Simulation summary

When Rb2K4SbBi (Amm2) is calculated with HSE, the computed energy gap is 0.5 eV.
We ran HSE on the IrPtGe4(1 1 0) surface (I41/amd) (slab thickness = 8.4 Å) and found that its computed energy gap is 0.0 eV.
When a (010) surface slab of CdNiF4 (film thickness ca. 10 Å, Miller indices {110} in the underlying tetragonal lattice, Br substitution at the outermost F positions) is calculated with GGA-PBEsol, the computed energy gap is 0.0 eV.
When a sheet of In5Ga3Te4Se4 (Cm) (1 layer) is calculated with HSE12s, the computed energy gap is 1.6 eV.
When the (110) surface of MnFeNiGa (F-43m) (6.0 Å film) is calculated with HISS, the computed energy gap is 0.0 eV.
We ran HSE on the (110) surface of La5PtZn4 (P4/mmm) (10.4 Å film) and found that its computed energy gap is 0.0 eV.
We ran MS0 on V2Sn (I4/mmm) and found that its computed energy gap is 0.0 eV.
We ran vdW-DF3-opt1 on a (010) film of W4B3 (about 8 Å thick, with Mo for the outermost W) and found that its computed energy gap is 0.0 eV.
We ran HSE on the zircon-type HoPO4(1 1 0) surface (slab thickness = 7.3 Å) and found that its computed energy gap is 4.7 eV.
When the ZrTiPd2(1 1 0) surface (P4/mmm) (slab thickness = 13.0 Å) is calculated with HSE, the computed energy gap is 0.0 eV.
When the EuRhSi3(1 0 0) surface (I4mm) (slab thickness = 6.2 Å) is calculated with HSE, the computed energy gap is 0.0 eV.
We ran GGA-PBEsol on the (11-20) surface of Ir2InO6 (P-31m) (10.2 Å film) and found that its computed energy gap is 0.0 eV.
We ran HSE on the ZrTa2Al4(1 0 1) surface (I4/mmm) (slab thickness = 12.6 Å) and found that its computed energy gap is 0.0 eV.
We ran HSE06@PBE on a two-dimensional (2D) nanosheet of WMoSSe3 (Pm) (layer count 2) and found that its computed energy gap is 1.6 eV.
We ran evGW0@PBEsol on B1 SrO and found that its computed energy gap is 5.2 eV. In experiments on it, the band gap is 6.0 eV (NaCl type, approximate).
We ran HSE on SrCuP (P-6m2) and found that its computed energy gap is 0.0 eV.
When a (010) film of CaNiAl (about 8 Å thick (on the ordered crystal's own axes), with Pd for the outermost Ni) is calculated with HSE, the computed energy gap is 0.0 eV.
We ran rMS-RPBEl on a two-dimensional (2D) nanosheet of In7GaSe8 (R3m) (layer count 2) and found that its computed energy gap is 1.3 eV.
We ran HSE12s on the Sr5MgIn4(1 1 0) surface (P4/mmm) (slab thickness = 5.7 Å) and found that its computed energy gap is 0.0 eV.
When the CsLiCdTe2(1 0 0) surface (I-4m2) (slab thickness = 11.5 Å) is calculated with r²SCAN, the computed energy gap is 1.8 eV.
When the Ga4AlN2As3(11-20) surface (R3m) (slab thickness = 7.3 Å) is calculated with HISS, the computed energy gap is 2.2 eV.
When a two-dimensional (2D) nanosheet of WTe2 (P-6m2) (1 monolayer) is calculated with HISS, the computed energy gap is 1.5 eV. Experimentally, WTe2 (Pmn21) has a band gap of 0.07 eV (nanostructure, 1 layer, micro-focus laser ARPES at 30-40 K).
When the SrCo2Sb2(1 0 1) surface (I4/mmm) (slab thickness = 8.0 Å) is calculated with HSE, the computed energy gap is 0.0 eV.
We ran HSE on the CdHgTe2(11-20) surface (P3m1) (slab thickness = 6.9 Å) and found that its computed energy gap is 2.1 eV.